formula	symmetry	case	theory	remark	result	measured
LuSi	#63	-	LAK	not checked against measurements	Fermi surface area summed over both spins 19.1 Å⁻²; mean Fermi velocity 6.18 ×10⁵ m/s; density of states at the Fermi level 0.398 states/(eV atom)	-
RuAl	Pm-3m	Cl migration by the interstitial mechanism	DFT-r2SCAN	not checked against measurements; the small cell strains the saddle, raising its energy	migration barrier for diffusion in three dimensions (without zero-point energy) 1.44 eV; migration barrier for diffusion in three dimensions (with zero-point energy) 1.42 eV	-
a-In–Ga–Zn–O with cation ratio In:Ga:Zn = 5:1:3	-	O atom (bonded to 2 In and 2 Zn at 1.98 to 2.20 Å), defect-free, melt-quenched sample 1	HSE06 on r2SCAN geometries	such values missed their lab check; a learned potential made the glass	quadrupole coupling C_Q of ¹⁷O 2.54 MHz	-
D022-TiGa₃	-	-	LAK	not checked against measurements	product ρλ of resistivity and mean free path (constant mean free path, along a) 14.0 ×10⁻¹⁶ Ω m²; product ρλ of resistivity and mean free path (constant mean free path, along c) 15.2 ×10⁻¹⁶ Ω m²; product ρλ of resistivity and mean free path (constant mean free path, averaged over directions) 14.4 ×10⁻¹⁶ Ω m²	-
a free-standing (001) film of 6 cation layers cut from antipolar orthorhombic (Pbca) HfO2	-	indexed on a 10.0 × 5.2 × 5.0 Å cell, with 5 H2O taken up on each face per 52 Å² cell	one-shot HSE06 on r2SCAN+rVV10 orbitals and geometries	not checked against measurements; some molecules are loosely bound and turn easily; sensitive to the arrangement of H; the k-mesh can miss a band edge	electron affinity (from the bulk band edge, mean of both faces) 0.92 eV	-
clean cobalt (0001) surface	-	reaction [C2H3O2]* + MoO2Cl2 → Cl* + [C2H3O2]MoO2Cl* at a full inhibitor layer of acetic acid (bound by AcOH → C2H3O2* + ½ H2; 6.8 per nm²), less one molecule per cell,, simulation cell cross-section 1.47 nm²	r2SCAN+rVV10	not checked against measurements; a lower path may exist; the top may be a constrained point on the way into the layer	transition-state energy (relative to the separated reactants) -0.73 eV	-
Co vacancy on Si-terminated fluorite CoSi2(311)	-	unreconstructed, termination with the lowest surface energy	DFT-r2SCAN	not checked against measurements; a lower form of the defect may exist; may depend on the cell's size; this ideal face wouldn't be stable in equilibrium	effective formation energy (against the bulk, stoichiometric crystal at 300 °C) -0.06 eV	-
Hf_Mo–V_S complex in free-standing monolayer 2H-MoS₂	-	-	DFT-HSE06	such sites, shapes and spins missed their lab check	Bader charge of the Hf atom (charge -1) 1.92 e; net spin moment (charge -2) 0.0 μB; distance from the Hf atom to its nearest neighbour, S (charge -2) 2.48 Å; Bader charge of the Hf atom (charge -2) 1.90 e	-
5-layer stack of BN in Ab Bc Cb Bc Ca stacking	-	stacking listed bottom to top, anions in uppercase	r2SCAN+rVV10	not checked against measurements	conduction band minimum relative to the vacuum above (at M) -1.119 eV; share of the conduction band minimum on layer 1 from the bottom 7 %; share of the conduction band minimum on layer 2 from the bottom 26 %; share of the conduction band minimum on layer 3 from the bottom 40 %; share of the conduction band minimum on layer 4 from the bottom 22 %; share of the conduction band minimum on layer 5 from the bottom 6 %	-
wurtzite GaN	P63mc	P on N's site, charge 0, atom: P with 4 Ga at 2.20 to 2.21 Å, part of the defect	DFT-r2SCAN	-	Bader charge of P (ground state) -1.05 e	-
cation-codoped polar orthorhombic Hf₀.₅Zr₀.₅O₂ containing Al (6.25% of cation sites) and W (3.12% of cation sites)	-	cell and ions relaxed to zero stress, single Zr₁₅Hf₁₄Al₂WO₆₄ SQS cell, single-domain state, 1 along the long axis, 3 along P measured from the fluorite phase	DFT-r2SCAN	not checked against measurements	piezoelectric constant d33,f of a clamped film (along c) -5.50 pm/V	-
CH₂CCHCCH(ads) → CHCCHCCH(ads) + H(ads) on Si-terminated PtSi(011) (axes b < a < c)	-	-	RPBE//rev-vdW-DF2	not checked against measurements	reaction energy (each species adsorbed separately) 0.35 eV	-
SiO2 on Si(001) under 1.5% biaxial tension	-	Si atom (bonded to 4 O at 1.53 to 1.70 Å; 1.5 Å from the defect's centre; 4.0 Å into the amorphous SiO2 from the interface) at an O dangling bond (backed by one Si) (charge -1; 5.5 Å into the amorphous SiO2 from the interface) in a stack	PBEsol ΔSCF on HSE06 geometries	atoms' shifts narrowly missed their lab check; one small model of the interface; the frozen core made Si's shifts 12% too large in test molecules; includes this model's interface dipole	core-level Si 2p binding-energy shift (relative to the mean line inside the Si without the defect) 0.93 eV; initial-state part of the Si 2p shift (relative to the mean line inside the Si without the defect) -1.40 eV; final-state (screening) part of the Si 2p shift (relative to the mean line inside the Si without the defect) 2.33 eV	-
IrSi	Pnma	(101) surface, outer planes as cut: Si/Si/Ir2/Ir at depths of 0.0/0.5/0.7/2.4 Å, axes: 5.6 × 3.3 × 6.3 Å	RPBE//rev-vdW-DF2	not checked against measurements	work function 5.0 eV	IrSi (Pnma): work function = 5.08 eV (photoemission in UHV)
NH₂/H-terminated AlN(101̄0) (one NH₂ on each surface Al, one H on each surface N)	-	band of the twist of NH2 bonded to Al and Hf (mixed with the bend of NH bonded to three Al; wag of NH2 bonded to Al and Hf; one mode per cell) at the reacting site after the step N-H* + HfCl4 → N-HfCl3* + HCl, supercell cross-section 0.9 nm²	HSE06-D3(BJ)	the product may have lower forms	harmonic wavenumber 872 cm-1	-
the second intermediate in the aqueous cleavage of the Si-N bond of Si(OH)2-NH in the ring Si(OH)2NH(SiH2NH)3 (a cluster model of silicon nitride) by HF2⁻	-	3 further explicit waters, etchant at 1 mol/L, associative path; at this point: adduct	ωB97M-V/SMD//B3LYP-D4	-	Si-N Wiberg bond order (bond to the leaving group) 0.79; intrinsic atomic orbital charge on the central Si 1.85 e; intrinsic atomic orbital charge on the leaving N -1.18 e; Si-F Wiberg bond order (new bond) 0.47	-
ZnF₂(110)	-	reaction Zn* + F* + CH3OH(g) → Zn(OCH3)* + HF(g) at a top Zn atom (originally bonded to 5 F), 1.65 nm^2 surface supercell	HSE06-D3(BJ)//r2SCAN+rVV10	not checked against measurements	reaction energy of the ligand's uptake 0.04 eV	-
electron-attachment-induced fragmentation of vapor-phase SnFCl₂ into SnFCl⁻ and neutral Cl	-	-	PBE0-D3(BJ)//ωB97X-D3(BJ)	not checked against measurements	thermochemical threshold energy at 0 K 0.41 eV	-
densified non-crystalline SiO₂	-	one CH4 molecule, bottleneck of one cell, ring = 9 Si + 9 O, d(bottleneck center–nearest atom) = 2.17 Å in the unperturbed host, guest–host d_min = 2.05 Å for H···O	PBE0-D3(BJ) on r2SCAN+rVV10 geometries	not checked against measurements; the glass is a bond-switching model	barrier to permeation (highest point of the easiest path through the glass, relative to the free gas) 2.60 eV; barrier to diffusion (highest point of the easiest path through the glass, relative to the lowest site) 2.44 eV	-
the reaction CH3OH* → CH2OH* + H* on Mo(110) precovered with 1.7 PhEt per nm²	-	1.75 nm² cell, PhEt: ethylbenzene	r2SCAN+rVV10//rev-vdW-DF2	the same calculation in rev-vdW-DF2 missed its lab check on clean surfaces' barriers; the search may have missed a lower arrangement of the layer	activation barrier from the adsorbed reactant 0.63 eV; reverse activation barrier from the separately adsorbed products 1.39 eV	-
a-In–Ga–Zn–O with cation ratio In:Ga:Zn = 1:3:6	-	Zn atom (neighbours O at 1.90, 1.93, 1.99 and 2.06 Å; nearest metal Ga at 2.71 Å; 4.25 Å from the defect) at an O vacancy (charge +1; the missing O was bonded to 2 Ga and 2 Zn; nearest metals Ga at 1.9 Å, Zn at 2.4 Å, Zn at 2.4 Å, Ga at 2.7 Å and Ga at 3.5 Å)	LAK on r2SCAN geometries	a learned potential made the glass; this form is never the stable one in HSE06	net s spin on the atom (in its PAW sphere) 0.001 electrons; net p spin on the atom (in its PAW sphere) 0.002 electrons; net d spin on the atom (in its PAW sphere) 0.002 electrons	-
CH₃CH(CH₃)CH(CH₃)CH₃ adsorbed on the Ru (101̄5) facet	-	-	rev-vdW-DF2	-	longest C-C bond length within the adsorbate 1.55 Å	-
Zr(O)H → ZrO + H (gas phase)	-	-	CCSD(T)//ωB97X-D3(BJ)	not checked against measurements; some of this molecule's thresholds have a large triples correction; a ground state's spin is unsure	bond dissociation energy at 0 K 2.69 eV	-
amorphous WO₃ surface bearing 4.1 OH groups per square nanometer, a model of the native oxide on W metal	-	pyridine adsorbed, simulation cell cross-section 1.46 nm²	transition-state theory on HSE06-D3(BJ)//r2SCAN+rVV10	not checked against measurements; one patch of a glass that a learned potential made	Arrhenius activation energy of molecular desorption (250 °C) 1.08 eV; log10 of the rate constant of molecular desorption in s⁻¹ (150 °C) 4.4; log10 of the rate constant of molecular desorption in s⁻¹ (250 °C) 6.9; log10 of the rate constant of molecular desorption in s⁻¹ (350 °C) 8.5; log10 of the rate constant of molecular desorption in s⁻¹ (450 °C) 9.7	-
loss of H⁺ from the C₉H₈NO⁺ cation to give neutral C₉H₇NO in water	-	ligand, in any protonation state: 8-hydroxyquinolinate	r2SCAN-D4/SMD//B3LYP-D4 with 12 explicit outer waters	the method's mean absolute error on like measurements is 2.0 log units	pKa at 25 °C 5.4	-
O_i defect in amorphous In-Ga-Zn oxide, cation ratio In:Ga:Zn = 4:1:1	-	at a site where it rests at charge 0 as a peroxide ion, with O bonded to In at 2.21 Å, In at 2.24 Å, and O bonded to In at 2.16 Å, In at 2.19 Å, In at 2.36 Å, Fermi level at the conduction band minimum, against ½O2	DFT-HSE06	a learned potential made the glass; not checked against measurements, and a related check on crystals missed; a single hole may be bound too weakly; one site in one model; includes a lasting rearrangement of the glass	formation energy (charge -1) 0.57 eV	-
reaction cyclo[CH2CH2CH2CH2CH2]* → cyclo[CH2CH2CH2CH2CH]* + H* on N-terminated ε-TaN(10-11)	-	-	r2SCAN+rVV10//rev-vdW-DF2	not checked against measurements	reaction energy (each species adsorbed separately) -1.17 eV	-
GaF₃(011̄2) slab at its fivefold-coordinated site	-	reaction Ga* + F* + Zn(C2H5)2(g) → Ga(C2H5)* + ZnF(C2H5)(g) at a top Ga atom (originally bonded to 5 F), 2.01 nm^2 surface supercell	rev-vdW-DF2//r2SCAN+rVV10	not checked against measurements; a state may be metastable	reaction energy of the ligand's uptake 0.01 eV	-
fluorinated α-Al2O3(0001), with 15.3 F per nm²	-	reaction AlCl* + F* + HCl(g) → AlCl2* + HF(g) at a top Al atom (originally bonded to 3 O and 3 F), 1.37 nm² cell	r2SCAN+rVV10	not checked against measurements; a state may be metastable	reaction energy of the ligand's uptake 1.34 eV	-
wurtzite-structure GaN with 50% of its cation sites occupied by Sc	-	(0001) film, equibiaxial strain +3%, one SQS realization (Ga₂₄Sc₂₄N₄₈), single polarization domain	DFT-r2SCAN	the same calculation in r2SCAN+rVV10 missed its lab check	piezoelectric constant d33,f of a clamped film (along its normal) 32.93 pm/V	-
e + BBr₂I → I + BBr₂+ + 2e (dissociative ionization, gas phase)	-	-	CCSD(T)//ωB97X-D3(BJ)	not checked against measurements	thermochemical threshold energy at 0 K 10.45 eV	-
Ag₃O	#162	r2SCAN-optimized geometry	r2SCAN + Boltzmann transport with a constant mean free path	this method missed its lab check; it has a gap, or nearly one, in some functional, so may be no metal; a component's sign depends on the scattering that is assumed; the bands' parts of the mean Hall coefficient nearly cancel, so unequal scattering could change even its sign	ordinary weak-field Hall coefficient at 295 K (negative if electron-like) (field along a) -17.2 ×10⁻¹⁰ m³/C; ordinary weak-field Hall coefficient at 295 K (negative if electron-like) (field along c) 29.8 ×10⁻¹⁰ m³/C; ordinary weak-field Hall coefficient at 295 K (negative if electron-like) (averaged over directions) -1.52 ×10⁻¹⁰ m³/C	-